DFT results

AgTlTe₂ (P4̄m2, No. 115) | r²SCAN | ΔEf: -0.16 eV/atom; vs expt.: AgTlTe2 (phase not stated): formation enthalpy -62.1 kJ/mol (298 K, EMF)
K2(H2SO4)(HSO4)2 (Fdd2) | G₀W₀@r²SCAN | calculated difference between the direct and fundamental G0W0 band gaps without excitonic effects: 0.00 eV
NbSiSe₄Br₄ (P1̄, No. 2) | r²SCAN+D4 | net magnetization: 0.00 μ_B/atom
Bi₂Cs₃Br₉ (P3̄m1, No. 164) | r²SCAN | cell volume per atom: 39.7 Å3/atom; vs expt.: volume 38.79 Å³/atom (diffraction)
Eu3SnI8 (Pm) | r²SCAN+rVV10 (remark: the magnetic order is undecided) | site magnetic moment (max.): 6.95 μB | magnetisation μ0M: 0.55 T | E(lowest non-FM order) − E(FM): 1 meV per magnetic atom
RuOF3 (Cmc21) | r²SCAN+rVV10 | net magnetization: 0.00 μ_B/atom
CuCeLiP₂ (P3m1, No. 156) | r²SCAN | ρ: 4.99 g cm⁻³ | ΔE vs. competing phases: 32 meV/atom | cohesive energy (E_coh): 4.23 eV/atom
WTiB₂ (I4₁md, No. 109) | r²SCAN | ΔEf: -0.81 eV/atom
Ti₄KC₂O₃ (P6₃/mmc, No. 194) | r²SCAN | ρ: 4.60 g cm⁻³ | ΔE vs. competing phases: 27 meV/atom | cohesive energy (E_coh): 6.37 eV/atom | D(EF): 0.32 per eV per atom
TlBC4N4 (I41/a) | r²SCAN | cell volume per atom: 17.8 Å3/atom
NaMgSiAs4P (I-4) | r²SCAN | ΔEf: -0.25 eV/atom
LiV2F6 (P42/mnm) | PBE | cell volume per atom: 11.6 Å3/atom
Ca2MnO3 (C2/c) | PBEsol+DMFT at 600 K | magnetic-ion contribution to the states at the poorer edge of the DMFT gap (0 if there is no gap or a wide band sets it): 19 % | mean persistent Mn moment (DMFT): 4.9 μB
PoO₂ (Fm3̄m, No. 225) | r²SCAN | calculated Eg: 1.95 eV
VTa₂SiC (Cmcm, No. 63) | PBE | cell volume per atom: 13.6 Å3/atom
MoW₂N₂ (R3̄m, No. 166) | r²SCAN | net magnetization: 0.00 μ_B/atom
YLiSiO₄ (Pnma, No. 62) | the Bethe-Salpeter equation (on r²SCAN's bands) | Eb^BSE (lowest singlet exciton): 0.797 eV | splitting between the lowest singlet and the lowest bright exciton: 196 meV | energy difference ΔE between the first non-dark singlet state and the lowest singlet state: 196 meV | total oscillator strength density of the lowest-lying bright exciton: 0.18 per nm³ | oscillator strength of the first bright exciton along its strongest polarization direction: 0.5 per nm³ | singlet–triplet exchange splitting of the lowest exciton: 67.8 meV
Fe₂Ca₃O₅Cl₂ (Fmm2, No. 42) | r²SCAN | ρ: 3.68 g cm⁻³ | ΔE vs. competing phases: 14 meV/atom | cohesive energy (E_coh): 5.19 eV/atom
Cd2GeSiAs4 (I-4), gap: HSE06, wavelength: 827, thickness: 500 | r²SCAN+rVV10 with independent particles and HSE06's gap | high-frequency dielectric constant ε∞ in the independent-particle approximation: 11.72
Al₂Mg₂Si₂O₉ (P3̄c1, No. 165) | r²SCAN | calculated Eg: 6.35 eV
GaZnLa (Pnma, No. 62) | r²SCAN | ΔEf: -0.62 eV/atom
CrCl₂ (Immm, No. 71) | r²SCAN+rVV10 | ρ: 2.81 g cm⁻³ | ΔE vs. competing phases: 62 meV/atom | cohesive energy (E_coh): 3.51 eV/atom; vs expt.: CrCl2 (Pnnm): cohesive energy 3.58 eV per atom (heats of formation); CrCl2 (orthorhombic, Pnnm): density 2.878 g/cm³
CuCs₅Se₃ (P6₃/mmc, No. 194) | PBE | net magnetization: 0.00 μ_B/atom
FeCuLuSrO₅ (P4mm, No. 99) | r²SCAN+U | calculated minimum direct band gap: 1.38 eV